Computed values

Cs2PtBr6 (Fm-3m) was studied in GGA-PBE, where its calculated smallest direct gap equals 1.440 eV. As measured, it has an optical gap of 1.88 eV (powder).
Within SevenNet-0 (machine-learned potential), tetragonal Ca₂SnTiO₆ (P4/mmm) (remark: without LO-TO splitting) is found to have a top optical phonon of 786 cm-1.
rhombohedral InScGaAlSe₆ (R3) was studied in GGA-PBE, where its volume equals 23.8 Å³/atom.
Within PBEsol+D3(BJ), trigonal AlB₂As₃ (P3̄m1) (at 1.5 GPa) is found to have a calculated band gap of 0.00 eV.
Within PET-OMAD-S+D3(BJ) (machine-learned potential), trigonal Ag₃AuI₄ (P3m1) (-1.5% biaxial strain in the (0001) plane) is found to have a volume of 27.6 Å³/atom.
monoclinic MnC₂O₆ (P2₁/c) (+1.2% biaxial strain in the (001) plane) was studied in PBE+D3(BJ), where its net moment equals 0.33 μB/atom.
Within r²SCAN, tetragonal WCoCuAl (P4mm) (-1% uniaxial strain along [100]) is found to have a volume of 12.6 Å³/atom.
Within PBE+D3(BJ), Sn2S3Se (Pm) is found to have a mean distance from the Sn site to its 6 nearest neighbours of 2.616 Å.
ThGeO4 (I41/a) (-0.75% biaxial strain in the (001) plane) was studied in GGA-PBEsol, where its volume equals 12.5 Å³/atom. Experiment gives unstrained ThGeO4 (I41/amd) a volume of 14.24 Å³/atom (diffraction).
trigonal Mg₃H₄O₅ (P3̄m1) (+1% uniaxial strain along [1-100]) was studied in r²SCAN+D3(BJ), where its mean electron mass equals 0.45 m_e.
Within MACE-MPA-0+D3(BJ) (machine-learned potential), triclinic ordered Si₀.₅Ge₁.₅N₂O (P1) is found to have a lowest optical phonon at the zone centre (negative if imaginary) of 141.5 cm⁻¹.
Hf2WTi2N5 (Imm2) was studied in DFT-LDA (remark: doubtful: it includes the strain energy of another functional's geometry), where its energy of formation equals -1.98 eV/atom.
monoclinic YInGaP₃ (C2/m) was studied in PET-OMat-S (machine-learned potential), where its shear modulus (Hill average) equals 31.51 GPa, its Young's modulus (Hill average) equals 82.81 GPa, its Poisson's ratio (Hill average) equals 0.314, its longitudinal speed of sound in a polycrystal equals 4.879 km/s, its transverse speed of sound in a polycrystal equals 2.539 km/s and its elastic Debye temperature equals 307.9 K.
Sr2Mg2NiF10 (C2/m) was studied in PBE+U, where its net moment equals 0.13 μB/atom.
tetragonal FeCo₂Ni (P4/mmm) (+2% uniaxial strain along [100]) was studied in MEAM (force field), where its volume equals 11.3 Å³/atom.
tetragonal ordered Hf₀.₅Zr₀.₂₅Ti₀.₂₅O₂ (P4̄2m) was studied in PBEsol0, where its calculated smallest direct gap equals 5.886 eV.
monoclinic Sn₃Ge₈Si₃ (Cm) (+0.75% uniaxial strain along [001]) was studied in SevenNet-0 (machine-learned potential), where its volume equals 25.3 Å³/atom.
B2 MgAu (Pm-3m) was studied in SCAN, where its calculated band gap equals 0.00 eV.
Ga2AlB3N6 (P3m1) was studied in r²SCAN+D3(BJ), where its volume equals 9.9 Å³/atom.
2H-germanium (+1.2% shear strain between [11-20] and [0001]) was studied in AM05, where its lowest optical phonon at the zone centre (negative if imaginary) equals 44.65 cm⁻¹.
tetragonal ordered Ba₀.₅Sr₀.₅ZrO₃ (P4/mmm) was studied in r²SCAN+rVV10, where its mean electron mass equals 0.49 m_e.
tetragonal strontium pernitride (SrN₂) (I4/mmm) was studied in r²SCAN, where its lowest optical phonon at the zone centre (negative if imaginary) equals 247.8 cm⁻¹.
Within HSE03, Y3TiO6 (P-62m) (+2% biaxial strain in the (0001) plane) is found to have a net moment of 0.09 μB/atom.
Within r²SCAN, monoclinic W₃NbGeSi₇ (Cm) is found to have a density of states within about 0.4 eV of the Fermi level of 0.208 states/eV per atom.
Within GGA-PBEsol, tetragonal Sr₅Ag₄Al (P4/mmm) (remark: doubtful) is found to have a lattice constant c of 19.63 Å.
hexagonal TaWSe₄ (P6̄m2) (+2% uniaxial strain along [11-20]) was studied in PBE+D3(BJ), where its density of states within about 0.2 eV of the Fermi level equals 0.433 states/eV per atom, its energy relative to the unstrained cell equals 3.835 meV/atom and its uniaxial stress, positive in tension equals 3.012 GPa.
A freestanding sheet of chromium germanium tritelluride (CrGeTe₃) (on the lattice of CrSiTe3) was studied in RPBE, where its ionization energy equals 4.62 eV.
Within PBE+U, monoclinic Sr₂MnAs₂O₉ (C2/c) is found to have a net moment of 0.21 μB/atom.
Within r²SCANh, spinel zinc chromite (+1.2% biaxial strain in the (001) plane) (remark: not the ground state) is found to have a net moment of 0.86 μB/atom.
Within GGA-PBE, tetragonal SnWO₅ (I4mm) (at 9 GPa) is found to have a lattice constant a of 5.307 Å, a lattice constant c of 8.730 Å, a density of 5.167 g/cm³, a mean distance to the nearest neighbour of 1.842 Å, a shortest distance from Sn to its first shell of neighbours of 1.957 Å and a longest distance from Sn to its first shell of neighbours of 1.969 Å.
cubic Mg₂PbZrO₆ (Fm3̄m) was studied in GGA-PBEsol (remark: without LO-TO splitting), where its top optical phonon equals 862 cm-1.
Within MACE-MPA-0 (machine-learned potential), orthorhombic strontium titanium trioxide (SrTiO₃) (Amm2) (+2% biaxial strain in the (010) plane, other dimensions held) is found to have an energy relative to the unstrained cell of 9.905 meV/atom and a mean in-plane stress, positive in tension of 6.001 GPa.